DFT results

monoclinic RaN2 (space group C2/c, no. 15), +0.75% biaxial strain in the (010) plane by DFT (PBEsol) -> volume 19.5 Å³/atom
monoclinic W3Se4Te2 (space group Cm, no. 8), at 4.5 GPa by rev-vdW-DF2 -> volume 20.6 Å³/atom
tetragonal BaCaMnZn2As2O2 (space group I4mm, no. 107) by SevenNet-0 (machine-learned potential) -> volume 18.9 Å³/atom
tetragonal TaMnNi6 (space group P4/mmm, no. 123) by DFT (PBEsol) -> volume 11.4 Å³/atom
CsSnBr3 (space group P4/mbm) by r2SCAN meta-GGA -> volume 39.3 Å³/atom
ramsdellite TiO2 (space group Pnma), +1.5% uniaxial strain along [010] by GFN1-xTB (tight binding) -> volume 9.9 Å³/atom; vs expt.: unstrained TiO2 (Pnma): volume 11.43 Å³/atom (diffraction)
Ag7In (space group Fmmm) by r2SCAN meta-GGA -> volume 17.8 Å³/atom
orthorhombic indium vanadate (space group Cmcm, no. 63) by DFT (PBEsol) -> volume 13.6 Å³/atom; vs expt.: volume 13.53 Å³/atom (diffraction)
orthorhombic Nb2MoIrO8 (space group Imm2, no. 44) by DFT (PBEsol) -> volume 11.2 Å³/atom
orthorhombic Y4CdAuZn2 (space group Pmm2, no. 25) by r2SCAN meta-GGA -> volume 23.5 Å³/atom
triclinic C2H14F4O5SZr (space group P-1, no. 2) by rVV10 -> volume 9.4 Å³/atom; vs expt.: volume 9.93 Å³/atom (293 K, diffraction)
orthorhombic Pb4SSe2Te (space group Cmme, no. 67) by DFT (PBEsol) -> volume 28.9 Å³/atom
In3N2As (space group I-4m2) by DFT (PBEsol) -> volume 19.1 Å³/atom
tetragonal Ti2MnPt2CoAl2 (space group P-4m2, no. 115) by HSE06 hybrid DFT (remark: doubtful) -> volume 13.8 Å³/atom
LaYBiO2 (space group P4/mmm) by r2SCAN meta-GGA -> volume 21.9 Å³/atom
tetragonal GdZn2Ge2 (space group I4/mmm, no. 139) by PET-OMat-S (machine-learned potential) -> volume 19.4 Å³/atom
rhombohedral Sc5CuSe6S2 (space group R3m, no. 160), -0.5% biaxial strain in the (0001) plane by DFT (PBEsol) -> volume 22.5 Å³/atom
monoclinic V2GaO6 (space group C2/m, no. 12) by r2SCAN meta-GGA -> volume 10.5 Å³/atom
hexagonal BaSb (space group P-62m, no. 189) by r2SCAN meta-GGA -> volume 43.7 Å³/atom
Pb5S2SeTe2 (space group I4mm), +2.4% biaxial strain in the (110) plane by MACE-MPA-0 (machine-learned potential) -> volume 33.0 Å³/atom
trigonal WMoSi4C6 (space group P3m1, no. 156) by SevenNet-0 (machine-learned potential) -> volume 11.2 Å³/atom
monoclinic indium sulfide (space group Cc, no. 9), -4.5% uniaxial strain along [010] by r2SCAN meta-GGA -> volume 26.3 Å³/atom; vs expt.: unstrained In2S3 (R-3c): volume 21.83 Å³/atom (diffraction)
TlLi2BiCl6 (space group R-3) by HSE06 hybrid DFT -> volume 29.7 Å³/atom
tetragonal Ta2Ru4CoNi (space group P4/mmm, no. 123), -1% uniaxial strain along [001] by r2SCAN meta-GGA -> volume 13.7 Å³/atom
Ga6P2AsSb3 (space group P3m1), -1% biaxial strain in the (0001) plane by PET-MAD-S 1.6 (machine-learned potential) -> volume 24.5 Å³/atom
tetragonal K2SeCl4I2 (space group I4/mmm, no. 139) by PET-OMat-S (machine-learned potential) -> volume 34.1 Å³/atom
monoclinic ordered Ge0.125Si0.875 (space group Cm, no. 8), +0.8% biaxial strain in the (010) plane by MACE-MPA-0 (machine-learned potential) -> volume 21.0 Å³/atom
monoclinic Sn4GeSiC2 (space group Pm, no. 6), +3% uniaxial strain along [100] by r2SCAN meta-GGA -> volume 22.8 Å³/atom
monoclinic PbGe3O8 (space group C2/m, no. 12), +1.6% uniaxial strain along [010] by r2SCAN meta-GGA -> volume 10.4 Å³/atom
orthorhombic Ga3AlP3As (space group Pmm2, no. 25) by GFN1-xTB (tight binding) -> volume 22.4 Å³/atom
orthorhombic bismuth selenide (space group Pnma, no. 62), +0.75% biaxial strain in the (001) plane by DFT (PBEsol) -> volume 27.7 Å³/atom; vs expt.: unstrained Bi2Se3 (Pnma): volume 28.11 Å³/atom (diffraction)
rhombohedral Sn3ZnTe4 (space group R-3m, no. 166) by DFT (PBEsol) -> volume 28.8 Å³/atom